| Crystal | Space group | Case | Method | Remark | Result | experimental value |
|---|---|---|---|---|---|---|
| Ir₂CuZn | P4mm | neutral zinc antisite on the iridium site (Zn_Ir) (next to 8 Ir and 4 Zn), 32-atom cell | r²SCAN | - | average DOS within approximately ±0.4 eV of the Fermi level 0.637 states/eV per atom | - |
| CsF₂ | - | (001)-oriented film, about 11 Å thick, with Br for the outermost F | r²SCAN | doubtful: the average over energy may be far from the value at the Fermi level itself, and can even change the other way | average DOS within approximately ±0.2 eV of the Fermi level 1.547 states/eV per atom | - |
| Ni₂BiS | Pmma | - | LDA | - | theoretical VBM–CBM gap 0.00 eV | - |
| CrAl₇ | Fm3̄m | neutral chromium antisite on the aluminum site (Cr_Al) (next to 12 Al), 32-atom cell | MS1 | doubtful | net spin magnetisation per cell 14.32 Bohr magnetons | - |
| Y3PdAg2 | P4/mmm | (110) surface, 7.5 Å film | HSE | - | electron work function 3.17 eV | - |
| ordered PtSe₁.₅Te₀.₅ | C2/m | nanosheet, 3 layers | mTASK | - | EA 4.18 eV | - |
| Ti3IrCo2 | P-3m1 | (10-10) surface, 7.3 Å film | vdW-DF-cx | - | total magnetic moment per atom 0.00 μB per atom | - |
| TiSnS₄ | Imma | - | GGA-PBEsol | - | cell volume per atom 21.2 Å3/atom | - |
| ZrHf₂Se₆ | P3̄1m | - | MN12-SX | - | hole effective mass (harmonic mean over directions) 0.568 m₀ | - |
| Sc2GeO5 | I41/amd | - | r²SCAN | - | hole effective mass (harmonic mean over directions) 0.776 m₀; arithmetic mean of the Voigt and Reuss shear moduli 81.17 GPa; VRH Young's modulus 209.1 GPa; C11 330.0 GPa; C12 118.3 GPa; C13 108.5 GPa | - |
| orthorhombic-II hafnia | - | tellurium substitutional on hafnium (Te_Hf), 1 in 8 | r2SCAN-L | doubtful: it includes the strain energy of another functional's geometry | substitution energy E_sub 8.93 eV | - |
| indium(III) sulfide | R3̄c | - | r²SCAN | - | a 6.603 Å; lattice constant c 17.73 Å | a = 6.561, c = 17.57 Å (diffraction) |
| ordered HfSe₁.₄Te₀.₆ | P3m1 | tin substitutional on hafnium (Sn_Hf) (site 5 of 5), 1 in 15 | rVV10 | - | average DOS within approximately ±0.4 eV of the Fermi level 0.243 states/eV per atom | - |
| Ru₂NiGeSi₂ (110) surface | P4/mmm | 6.3 Å film | BEEF-vdW | doubtful: it includes the strain energy of another functional's geometry | surface energy per unit area 1.11 J/m2 | - |
| inverse Heusler Mn₂FeAl | - | - | GGA-PBEsol | doubtful | C12 145.6 GPa; C44 121.7 GPa; maximum local spin moment 2.290 Bohr magnetons; Voigt-Reuss-Hill Poisson ratio ν_VRH 0.299; longitudinal sound speed in the polycrystalline material 6.322 km s⁻¹; polycrystalline transverse sound velocity 3.384 km s⁻¹ | - |
| Co3Zn | P4/mmm | - | SOGGA | - | formation energy from the elements 0.01 eV per atom | - |
| Ti₂Co₃Al₃ | P4mm | neutral cobalt monovacancy (V_Co) (next to 2 Al, 6 Co and 4 Ti), 32-atom cell, from the pure elements | HSE | doubtful: it includes the strain energy of another functional's geometry | E_f 0.60 eV | - |
| Sr₂PtIn₆ (0001) surface | P3̄m1 | 12.6 Å film | HISS+SOC | doubtful: it includes the strain energy of another functional's geometry | surface energy per unit area 0.80 J/m2 | - |
| MnPtSe4 | C2/m | sheet, 1 layer | r²SCAN | not the ground state | EA 5.18 eV | - |
| AlB2-type zirconium diboride (101̄1) surface | - | 8.6 Å film | r²SCAN | - | average distance from each atom to its closest neighbor 2.015 Å; geometric slab thickness excluding atomic radii 6.952 Å; minimum atomic pair distance r_min 1.776 Å | - |
| Ni₈InAu₃Zn₄ | Immm | - | PET-OMat-S (machine-learned potential) | - | K0 149 GPa | - |
| Rb₄OBr₂ (100) surface | I4/mmm | 13.5 Å film | r2SCAN+D3(BJ) | - | EA 1.31 eV | - |
| Ca3Mg2Ga4 | C2/m | - | r²SCAN | - | average DOS within approximately ±0.2 eV of the Fermi level 0.418 states/eV per atom; arithmetic mean of the Voigt and Reuss shear moduli 29.04 GPa; VRH Young's modulus 70.87 GPa; Voigt-Reuss-Hill Poisson ratio ν_VRH 0.220; longitudinal sound speed in the polycrystalline material 4.850 km s⁻¹; polycrystalline transverse sound velocity 2.905 km s⁻¹ | - |
| Au₃Sn₂Bi | P2₁/m | - | r²SCAN | - | cell volume per atom 23.9 Å3/atom | - |
| Cd₃Zn₃S₂Te₃Se | Pm | - | r²SCAN | - | hole effective mass (harmonic mean over directions) 0.273 m₀; mixing energy relative to Cd₃Zn₃S₂Se₄ and Cd₃Zn₃S₂Te₄ in the Pm structure -2.006 meV atom⁻¹ | - |
| TlCuZrSe₃ (110) surface | Cmcm | 7.4 Å film | HISS+SOC | - | VBM depth below vacuum 5.93 eV | - |
| NaIn₂I₃ (001) surface | Immm | 14.3 Å film | LDA | - | VBM depth below vacuum 4.90 eV | - |
| GaS | R-3m | Ru substituting for S, 1 in 14 | PET-OMat-S (machine-learned potential) | doubtful: it includes the strain energy of another functional's geometry | substitution energy E_sub 4.51 eV | - |
| TiPdSi (110) surface | Pnma | 6.4 Å film | GGA-PBEsol | - | theoretical VBM–CBM gap 0.00 eV | - |
| RbMg₄Sb₃ | R3̄m | - | r²SCAN | - | a 4.740 Å; lattice constant c 38.86 Å | - |
| NaAu₃ZrTe₄ | P4̄3m | neutral gold antisite on the sodium site (Au_Na), 36-atom cell, from the pure elements | AM05 | doubtful: it includes the strain energy of another functional's geometry | E_f 1.97 eV | - |
| Sc4AuAg2In | R-3m | - | HSE | - | average DOS within approximately ±0.4 eV of the Fermi level 0.532 states/eV per atom | - |